First-principles data

GGA-PBEsol run on FeSb (11-20) [P63/mmc], 4.0 Å film finished: work function = 4.35 eV
rev-vdW-DF2 run on rock-salt TiN (001) [Fm-3m], 19.1 Å film finished: work function = 3.22 eV [experiment: TiN (Fm-3m): work function = 4.6 eV]
DFT-LDA run on CuAl3 (010) [C2/m], 5.6 Å film finished: work function = 4.49 eV
revPBE run on TaNbAsP (010) [Imm2], 5.1 Å film finished: work function = 4.42 eV
GGA-PBEsol run on TaMo, thin film exposing the (010) face, about 9 Å thick ({110} on the underlying cubic axes) finished: work function = 4.74 eV
r²SCAN run on ZnGeAs2 (11-20) [R3m], 6.0 Å film finished: work function = 5.31 eV
r2SCAN+rVV10 run on HfCoNiSi2 [P4/nmm], (100) surface, 7.4 Å film finished: work function = 4.70 eV
r²SCAN run on ordered Hf0.5Zr0.5Se2 (11-20) [R-3m], 5.0 Å film (remark: doubtful) finished: work function = 4.78 eV
GGA-PBE run on AuCdSb (110) [F-43m], 9.4 Å film finished: work function = 4.27 eV
PW91 run on AgS (010) [C2/c], 6.4 Å film finished: work function = 4.86 eV
GGA-PBE run on TaMoCN (11-20) [P3m1], 8.8 Å film finished: work function = 3.93 eV
GGA-PBE run on FeCu3 (110) [P4/mmm], 3.6 Å film finished: work function = 4.58 eV
GGA-PBEsol run on SnPbSi4Ge6 (010) [Cm], 12.2 Å film finished: work function = 4.71 eV
GGA-PBEsol run on Ru (111) [Fm-3m], 15.2 Å film finished: work function = 5.07 eV [experiment: Ru (hcp, P63/mmc): work function = 4.71 eV (298 K)]
DFT-LDA run on rhombohedral GeSe, 2D sheet, 3 layers (remark: doubtful) finished: work function = 5.14 eV [experiment: GeSe (Pnma): work function = 5.27 eV (photoemission)]
revTPSS run on ScSbTe3, Pb atom occupying a Sc lattice site in a sheet, 1 in 4 (remark: doubtful) finished: work function = 5.34 eV